MnSbTe3 (C2/m); rev-vdW-DF2 (remark: doubtful); density of electronic states g(E) within roughly 0.2 eV on either side of the Fermi level 0.379 states/eV per atom
zinc blende InAs (F-43m, cubic), -0.75% uniaxial strain parallel to [111]; DFT-LDA; lattice parameter a 6.020 Å; calculated density 5.776 g/cm³; avg. NN distance r_NN 2.603 Å; shortest In–neighbor distance in the first coordination shell 2.603 Å; longest In bond length in the first coordination shell 2.608 Å; average lateral strain 0.201 % [experiment: unstrained InAs (F-43m): density 5.672 g/cm³ (single crystal, 293 K); unstrained InAs (sphalerite, F-43m): a = 6.058 Å (298 K)]
Mo2S3Se (Pm, monoclinic); vdW-DF2; volume 20.9 Å³ per atom
InGaO3 (R32, rhombohedral); MACE-MPA-0 (machine-learned potential); enthalpy of formation -1.82 eV/atom
γ-TiH (P42/mmc); revTPSS; density of electronic states g(E) within roughly 0.2 eV on either side of the Fermi level 0.560 states/eV per atom; mean carrier speed at the Fermi energy 2.583 10⁵ m/s
PbTiO3 (Amm2, orthorhombic), under biaxial strain of -2% in the (100) plane; GGA-PBE; volume 12.7 Å³ per atom [experiment: unstrained PbTiO3 (P4mm): volume 12.67 Å³/atom (158 K, diffraction)]
cubic CaZrO3 (Pm-3m); GGA-PBE (remark: doubtful); hole effective mass m_h* harmonically averaged over directions 1.317 m_e
TiRu3Al6 (Amm2, orthorhombic), at 20 GPa; MS2; density of electronic states g(E) within roughly 0.2 eV on either side of the Fermi level 0.335 states/eV per atom
Cr2MoCN2 (Amm2); GGA-PBEsol; lattice parameter a 2.662 Å; lattice parameter b 2.743 Å; unit-cell parameter c 14.15 Å; calculated density 7.710 g/cm³; avg. NN distance r_NN 2.047 Å; shortest N–neighbor distance in the first coordination shell 2.036 Å
BaSrHf2O6 (P4/mmm, tetragonal), 33% unlike-species pairs, P4/mmm ordering; GGA-PBE; calculated band gap E_g 3.74 eV
HfSSe (P3m1, trigonal), under biaxial strain of +1% in the (0001) plane; PBE+D3(BJ); energy relative to the unstrained structure 1.705 meV atom⁻¹; average in-plane normal stress (+ tensile, − compressive) 1.485 GPa
MgCd2BeS4 (P3m1); PET-OMat-S (machine-learned potential); second-order elastic constant C44 16.18 GPa; ν (Hill average) 0.377; isotropic aggregate V_P 4.669 km s⁻¹; aggregate shear-wave velocity V_S 2.076 km s⁻¹; Debye temperature derived from elastic moduli 247.3 K
HoMn4In4Sn2 (I-42m); GGA-PBE; lattice parameter a 6.769 Å; unit-cell parameter c 10.11 Å
Ca2CdZnS4 (P4/mmm, tetragonal); SevenNet-l3i5 (machine-learned potential) (remark: without LO-TO splitting); highest optical phonon frequency at Γ 290 cm-1
Ta2Mo3Co3 (Amm2, orthorhombic), at 6 GPa; GGA-PBE; calculated band gap E_g 0.00 eV
ScAlN2 (P4/mmm); GGA-PBEsol; second-order elastic constant C13 133.1 GPa; second-order elastic constant C33 404.6 GPa; second-order elastic constant C44 202.2 GPa
PtPdGeSi (Pm, monoclinic); GGA-PBE (remark: doubtful: it includes the strain energy of another functional's geometry); enthalpy of formation -0.51 eV/atom
Ba2AlPSe6 (P4/mmm, tetragonal); PET-OMat-S (machine-learned potential); softest optical mode frequency at q = 0 (negative if unstable) -310.1 cm-1
Hf2ZrC3 (Cmcm, orthorhombic), (001)-plane biaxial strain: -2.4%, cell clamped out of plane; GGA-PBE; avg. NN distance r_NN 2.275 Å; shortest C–neighbor distance in the first coordination shell 2.272 Å; longest C bond length in the first coordination shell 2.336 Å
CO2 (P6222, hexagonal), at 12 GPa; MACE-MPA-0+D3(BJ) (machine-learned potential); volume 8.2 Å³ per atom [experiment: CO2 (Pa-3) at ambient pressure: volume 14.82 Å³/atom (150 K, diffraction)]
HfTiV2O8 (P2, monoclinic); GGA-PBEsol; enthalpy of formation -2.87 eV/atom
AlSb, sheet, in-plane uniaxial ε = -0.75%, ⊥ shortest lattice translation; GGA-PBEsol; WF 4.19 eV
Al3GaTe4 (I422, tetragonal), at 3 GPa; revPBE; volume 26.3 Å³ per atom
Ga5AlN6 (R3, rhombohedral); GW (G₀W₀@PBEsol); calculated minimum direct band gap 3.569 eV
Cu8O3S (P-42m, tetragonal), +2% uniaxial strain parallel to [110]; GGA-PBEsol; m_e* 0.35 m_e
Au2Ge2Se5 (P-3m1, trigonal); GGA-PBE; volume 21.6 Å³ per atom
Tl3Mg (P63/mmc, hexagonal), -1.5% uniaxial strain parallel to [11-20]; WC (remark: doubtful); density of electronic states g(E) within roughly 0.2 eV on either side of the Fermi level 0.452 states/eV per atom
ScGaN2 (P3m1, trigonal), under biaxial strain of +1.5% in the (11-20) plane; HSEsol; calculated minimum direct band gap 3.301 eV
MnSeO5 (C2/c); PBE+U; maximum local spin moment 3.520 μ_B
CuAu-ordered GaInSb2 (P-4m2, tetragonal); r2SCAN meta-GGA (remark: without LO-TO splitting); highest optical phonon frequency at Γ 200 cm-1
SrCaHf2O6 (P4/mmm, tetragonal); r2SCAN meta-GGA (remark: doubtful: it includes the strain energy of another functional's geometry); enthalpy of formation -3.65 eV/atom
Ge4SSe2Te (Pm), -3% uniaxial strain along [010], other dimensions held; rev-vdW-DF2 (remark: doubtful: the gap is so narrow that the bands may be inverted); hole effective mass m_h* harmonically averaged over directions 0.404 m_e